Simulation summary

(110) L10 NiFe surface, 7.0 Å thick film
functional: DFT (PBEsol)
magnetization M: 1.67 Bohr magnetons per atom

NbW2Si6 (Fmmm), (001) surface, 13.7 Å film
functional: DFT (PBE)
DOS within ~0.2 eV of E<sub>F</sub>: 0.456 states/eV per atom

titania (Pnma), neutral oxygen vacancy defect (2-fold site), O-rich limit, 24-atom supercell
functional: r2SCAN+rVV10
remark: doubtful: it includes the strain energy of another functional's geometry
defect formation energy: 6.28 eV

(100) Pt<sub>2</sub>SnSi surface (Pmn2<sub>1</sub>), 3.6 Å thick film
functional: DFT (PBEsol)
average nearest-neighbor distance: 2.435 angstrom
slab thickness between the outermost nuclei: 3.426 angstrom
smallest interatomic separation: 2.341 angstrom

titanium mononitride, substitutional oxygen impurity at the nitrogen site, doped with 12.5% oxygen
functional: DFT (PBE)
DOS within ~0.4 eV of E<sub>F</sub>: 0.402 states/eV per atom

ZnInAlO<sub>4</sub> (Imma)
functional: DFT-LDA
effective mass of electrons: 0.26 m_e

Al7GaTe2Se2S4, sheet
functional: DFT (PBEsol)
remark: doubtful: it includes the strain energy of another functional's geometry
heat of formation: -0.64 eV atom⁻¹

3C-silicon carbide, substitutional boron impurity at the silicon site, substituted fraction x = 1/27
functional: DFT-LDA
substitutional energy: 2.52 eV

WMoTe4 (Cm), sheet, 3 layers
functional: PBE+D3(BJ)
remark: doubtful
ionization energy: 4.68 eV

Ti<sub>4</sub>Pt<sub>4</sub>SiGe<sub>3</sub> (P-43m)
functional: DFT (PBEsol)
v<sub>L</sub> (polycrystal): 5.131 km s⁻¹
transverse sound velocity v<sub>t</sub> of the polycrystalline aggregate: 2.602 km s⁻¹
Debye temperature Θ<sub>D</sub> from the average sound velocity: 337.0 K

FeCoB2 (Pmn21), (100) surface, 9.0 Å film
functional: DFT (PBE)
WF: 4.85 eV

(110) IrNi<sub>2</sub>Au surface (Pmmm), 6.5 Å thick film
functional: DFT (PBEsol)
DOS within ~0.2 eV of E<sub>F</sub>: 1.610 states/eV per atom
spin polarisation near the Fermi level: -23.87 %
maximum local spin moment: 0.706 μ_B

(11-20) Ga<sub>2</sub>CS surface (R3m), 5.3 Å thick film
functional: DFT (PBE)
ionization energy: 4.91 eV

copper indium selenophosphate (P-31c), two-dimensional (2D) nanosheet, 2-layer slab
functional: PBE+D3
calculated minimum direct band gap: 0.807 eV

In<sub>3</sub>GaS<sub>4</sub>, two-dimensional (2D) nanosheet
functional: DFT (PBE)
heat of formation: -0.56 eV atom⁻¹

NbWSn<sub>2</sub>S<sub>8</sub> (Cm)
functional: PBE+D3(BJ)
cell volume per atom: 20.4 Å^3/atom

CdZnTe2 (Pmm2)
functional: PBE+D3(BJ)
calculated maximum gap around the Fermi energy: 0.768 eV
calculated energy gap between occupied and unoccupied states: 0.768 eV

Zr6CN3 (R3)
functional: DFT (PBE)
a-axis length: 5.671 angstrom
unit-cell edge length c: 15.80 angstrom

stannous oxide (Pmn2<sub>1</sub>), two-dimensional (2D) nanosheet, 4-layer slab
functional: HSE06@PBE
ionization energy: 5.52 eV
measured: SnO (P4/nmm): ionisation energy 4.65 eV (film, p-type, measured in air, photoelectron spectroscopy in air)

Al<sub>6</sub>As<sub>2</sub>PSb<sub>3</sub> (Cm)
functional: DFT (PBE)
ρ: 3.736 g/cm^3
average nearest-neighbor distance: 2.500 angstrom
a-axis length: 7.269 angstrom
unit-cell edge length b: 12.59 angstrom
unit-cell edge length c: 7.290 angstrom
interaxial angle β in the conventional cell: 109.4 °

(110) chalcopyrite magnesium silicon arsenide surface, 10.5 Å thick film
functional: revPBE+D3(BJ)
calculated minimum direct band gap: 0.976 eV
measured: bulk MgSiAs2 (I-42d): band gap 1.83 eV

indium(III) antimonide, film, in (100) orientation,, thickness ~12 Å, P replacing the outermost Sb atoms
functional: r2SCAN meta-GGA
DOS within ~0.2 eV of E<sub>F</sub>: 0.417 states/eV per atom

(100) Pd<sub>2</sub>GaSb surface (Pmn2<sub>1</sub>), 5.6 Å thick film
functional: DFT (PBE)
DOS within ~0.2 eV of E<sub>F</sub>: 0.558 states/eV per atom

In<sub>4</sub>AsP<sub>3</sub> (Cm)
functional: DFT (PBE)
remark: doubtful: the gap is so narrow that the bands may be inverted
effective mass of electrons: 0.02 m_e

(110) cubic potassium silicofluoride surface (Fm-3m), 11.7 Å thick film
functional: r2SCAN meta-GGA
CBM depth below vacuum: 1.01 eV

sodium trivanadate (P2<sub>1</sub>/m), neutral oxygen self-interstitial, periodic cell with 48 atoms
functional: r2SCAN meta-GGA
calculated maximum gap around the Fermi energy: 1.630 eV
calculated energy gap between occupied and unoccupied states: 1.630 eV

HfTiGe<sub>2</sub>Si<sub>2</sub> (C2)
functional: PET-MAD-S 1.6 (machine-learned potential)
lowest zone-centre optic mode frequency (negative when imaginary): 105.6 cm⁻¹

ZrSeS, two-dimensional (2D) nanosheet
functional: GLLB-SC
calculated energy band gap: 1.46 eV

BaSrAu4O8 (I-4)
functional: DFT-LDA
effective mass of electrons: 2.47 m_e

(010) Al<sub>6</sub>As<sub>3</sub>SbP<sub>2</sub> surface (Cm), 18.1 Å thick film
functional: DFT (PBE)
CBM depth below vacuum: 4.27 eV

Li<sub>2</sub>ZrTeO<sub>6</sub> (R3)
functional: DFT-LDA
calculated maximum gap around the Fermi energy: 2.681 eV
calculated energy gap between occupied and unoccupied states: 2.681 eV
measured: band gap 4.06 eV

Sn2SSe (Pmn21), (100) surface, 6.2 Å film
functional: DFT-LDA
ionization energy: 5.18 eV